## WCo3AlCu [I4/mmm]
WC results
net magnetization: 0.13 μB per atom

## Al2TlMn [I4/mmm]
LAK results
remark: not the ground state
net magnetization: 0.85 μB per atom

## MnHgCdMgO4 [Cm]
DFT-LDA results
remark: not the ground state
net magnetization: 0.58 μB per atom

## ZnCo4 [I4/m], at 4 GPa
LDA (VWN) results
net magnetization: 1.16 μB per atom

## ScMnNi4 [F-43m]
DFT (r2SCAN) results
net magnetization: 0.93 μB per atom

## PtMnF6 [R-3], under uniaxial strain of +2% in the [11-20] direction
hybrid DFT (HSE06) results
net magnetization: 0.00 μB per atom

## Fe5Hf [Cmmm]
hybrid DFT (HSE06) results
net magnetization: 2.12 μB per atom

## ZnVCaF6 [P312], +3.6% (0001) biaxial strain, out-of-plane dimension fixed
CAM-B3LYP results
net magnetization: 0.33 μB per atom

## Ni2La [Fd-3m], with the lattice vectors of LaRh2
hybrid DFT (HSE06) results
net magnetization: 0.23 μB per atom

## RhRb4O4 [C2/m]
DFT-LDA results
net magnetization: 0.33 μB per atom

## FeBa2O3 [Immm]
r2SCAN-L results
net magnetization: 0.50 μB per atom

## Heusler SnCo2Mn, under uniaxial strain of +3% in the [110] direction
DFT (PBEsol) results
net magnetization: 1.26 μB per atom
lab value: unstrained SnCo2Mn (Fm-3m): saturation moment per atom = 1.27 μB (saturation magnetisation)

## Ba3FeNb2O9 [P-3m1]
DFT (PBEsol) results
net magnetization: 0.27 μB per atom

## AlInTiSc [I4/mmm], with the lattice vectors of ZrScInAl
DFT (r2SCAN) results
net magnetization: 0.47 μB per atom

## VNbSc2Si2 [P-4m2]
PBEsol+SOC results
remark: doubtful
net magnetization: 0.09 μB per atom

## Pt4CoFeTa2 [Cmmm], with the lattice vectors of Ta2FeCoNi4
DFT (r2SCAN) results
net magnetization: 0.43 μB per atom